Simulation summary

compound; space group; theory; result; measured
Cs2Na2SeTe; P4mm; hybrid DFT (HSE06); calculated band gap 2.82 eV; -
SrBi2O6; P-31m; PET-OMAD-S (machine-learned potential); "elastic constant C44 34.37 GPa; Poisson's ratio (Hill average) 0.302; longitudinal speed of sound in a polycrystal 4.233 km/s; transverse speed of sound in a polycrystal 2.256 km/s; elastic Debye temperature 298.2 K"; -
CaYSi2; Amm2; PET-OMAD-S (machine-learned potential); energy of formation -0.73 eV per atom; -
cubic Ba2BiTaO6; Fm-3m; hybrid DFT (HSE06); calculated band gap 3.71 eV; Ba2BiTaO6 (R-3): band gap = 3.2 eV (film, 40 nm, optical absorption)